Calculated properties

Crystal; Symmetry; Case; Theory; Remark; Result; experimental value
AuCaAs; P6_3mc; -; r2SCAN meta-GGA; doubtful; "elastic constant C44 24.27 GPa; Poisson's ratio (Hill average) 0.298; longitudinal speed of sound in a polycrystal 3.811 km/s; transverse speed of sound in a polycrystal 2.045 km/s; elastic Debye temperature 241.2 K"; -
silicon monosulfide (SiS); Cmc2_1; +3% biaxial strain in the (010) plane; DFT-LDA; doubtful: the cell's symmetry or starting geometry may have kept it from a lower structure; volume 21 Å³/atom; -
Ga3AlCo4Y2; Amm2; -; HSEsol; -; theoretical band gap 0.0 eV; -
9R copper; -; -; DFT (PBEsol); -; volume 11 Å³/atom; Cu (Fm-3m): volume 11.81 Å³/atom (diffraction)
Sn3ZnPb2S6; C2/m; -; rVV10; -; theoretical band gap 0.3 eV; -
W2SrSi2C; P4/mmm; -; r2SCAN meta-GGA; -; phonon-limited resistivity at 300 K 53 μΩ cm; -
InNiCa2; P4/mmm; -; PBEsol+DMFT; -; "largest lasting moment of a d shell in the paramagnet 0.151 μB; largest instantaneous moment of a d shell 0.908 μB; mass enhancement of the quasiparticles 1.210"; -
CdLiPS4; I-4; -; DFT (PBEsol); -; static dielectric constant 8; -
2H-tin(IV) sulfide; P-3m1; -; rev-vdW-DF2; doubtful: two programs disagree under rev-vdW-DF2; lattice thermal conductivity along the c axis at 300 K 2.028 W/(m K); SnS2 (P-3m1): thermal conductivity 3.45 W/(m K) (nanostructure, 16 nm, in the basal plane, 295 K, microfabricated thermoelectric measurement platform)
Hf3Ti2CN4; P-6m2; -; WC; -; density of states within about 0.2 eV of the Fermi level 0.740 states/eV per atom; -
VTi3C3N; Amm2; -; r2SCAN meta-GGA; -; phonon-limited resistivity at 300 K 26 μΩ cm; -
chalcostibite copper antimony disulfide; -; -1.5% biaxial strain in the (001) plane; r2SCAN meta-GGA; -; "lattice constant a 5.991 Å; lattice constant b 3.735 Å; lattice constant c 14.75 Å; density 5.018 g/cm³; mean distance to the nearest neighbour 2.317 Å; shortest distance from Cu to its first shell of neighbours 2.271 Å"; "CuSbS2 (Pnma): a = 6.016, b = 3.797, c = 14.499 Å (diffraction, on the paper's own axes); unstrained CuSbS2 (orthorhombic, Pnma): density 4.98 g/cm³"
Ti2Ru3Al; P4/mmm; +2.4% biaxial strain in the (001) plane; DFT-LDA; -; density of states within about 0.2 eV of the Fermi level 0.475 states/eV per atom; -
BiSn3In2Au4Sb2; I-42m; -; r2SCAN+SOC; -; "density of states within about 0.4 eV of the Fermi level 0.405 states/eV per atom; energy of mixing from Au2InSn2Sb and Au2InBi2Sb in the P-4m2 structure -3.374 meV/atom"; -
IrRu5Cr2; I4/mmm; -; r2SCAN meta-GGA; "not the ground state; doubtful: the cells may be in different spin or electronic states, so their differences needn't come from the stated change"; "density 12.64 g/cm³; mean distance to the nearest neighbour 2.648 Å; lattice constant a 5.297 Å; lattice constant c 7.509 Å; mean distance from Ir to its 12 nearest neighbours 2.650 Å; mean distance from Ru to its 12 nearest neighbours 2.650 Å"; -
SrMg2In; F-43m; -; r2SCAN meta-GGA; -; volume 27 Å³/atom; -
AgAuRb2Te2; C2/m; -; DFT (PBEsol); -; volume 40 Å³/atom; -
AsSeCl; P3m1; +1.5% biaxial strain in the (0001) plane; DFT-LDA; without LO-TO splitting; highest zone-center phonon frequency 271 cm-1; -
ordered Mg0.6Zn0.4O; R-3m; at 6 GPa; PET-OMAD-S (machine-learned potential); -; volume 9 Å³/atom; -
ordered Sn0.125Ge0.125Si0.75; Pmm2; -; GFN1-xTB (tight binding); -; volume 23 Å³/atom; -
InCuPd4; P3m1; -; PBEsol+DMFT; -; "largest lasting moment of a d shell in the paramagnet 0.106 μB; largest instantaneous moment of a d shell 0.661 μB; mass enhancement of the quasiparticles 1.140"; -
AlIn4PSb4; R3m; on the lattice of Ga4AlPSb4; WC; -; density of states within about 0.2 eV of the Fermi level 0.029 states/eV per atom; -
SnSc2Se; R-3m; on the lattice of Sc2GeSe; MACE-MPA-0 (machine-learned potential); without LO-TO splitting; highest zone-center phonon frequency 238 cm-1; -
Cd3ScLuLa; I4/mmm; -; HSE06 hybrid DFT; -; volume 26 Å³/atom; -